Simulation summary

Calculations on CdZnSSe in #25 with PBEsol yield a volume per atom of 23.5 Å³/atom. Calculations on ordered Ba₀.₇₅Sr₀.₂₅O in #221 with LDA yield a volume per atom of 19.7 Å³/atom. Calculations on CsCl-type TiCo with PET-OMat-S (machine-learned potential) yield a volume per atom of 13.3 Å³/atom. With MEAM (force field), we obtain for Ni3Pd in Fm-3m (at 2.5 GPa) a volume per atom of 11.9 Å³/atom. With PBE, we obtain for PdNiGeSi in #6 ((001)-plane biaxial strain: +1.5%) a volume per atom of 14.8 Å³/atom. With PBEsol, we obtain for ScGa₂BN₄ in #156 a volume per atom of 10.7 Å³/atom. Calculations on Na₂HCl in #166 ((0001)-plane biaxial strain: +3%) with PET-MAD-S 1.6 (machine-learned potential) yield a volume per atom of 19.3 Å³/atom. With SevenNet-0 (machine-learned potential), we obtain for alpha-cristobalite-type CO2 in P41212 (at 6 GPa) a volume per atom of 7.2 Å³/atom. In experiments on CO2 (Pa-3) at ambient pressure, the volume is 14.82 Å³/atom (150 K, diffraction). With SevenNet-0 (machine-learned potential), we obtain for Hf3Ni2Si3 in Cmcm (-0.8% biaxial strain in the (010) plane) a volume per atom of 15.2 Å³/atom. When unstrained Hf3Ni2Si3 (Cmcm) is measured, the volume is 15.35 Å³/atom (diffraction). Calculations on LiNaO in #129 with PBEsol yield a volume per atom of 10.1 Å³/atom. Calculations on NaCl-type titanium(II) sulfide with MACE-MPA-0 (machine-learned potential) yield a volume per atom of 14.6 Å³/atom. Measurements on TiS (R-3m) find a volume of 14.86 Å³/atom (diffraction). Calculations on ordered Hf₀.₇₅Zr₀.₂₅O₂ in #221 with r2SCAN+rVV10 yield a volume per atom of 10.7 Å³/atom.